At the vdW-DF-C09 level, Ni1 Pt3 Si4 (Pm) shows a D(E) averaged from about 0.2 eV below to about 0.2 eV above E_F of 0.276 states/eV per atom.
According to SevenNet-l3i5 (machine-learned potential), HfGeO4 (P-4m2) has a volume per atom of 10.8 Å³ per atom. Measurements on HfGeO4 (I41/a) find a volume of 10.34 Å³/atom (diffraction).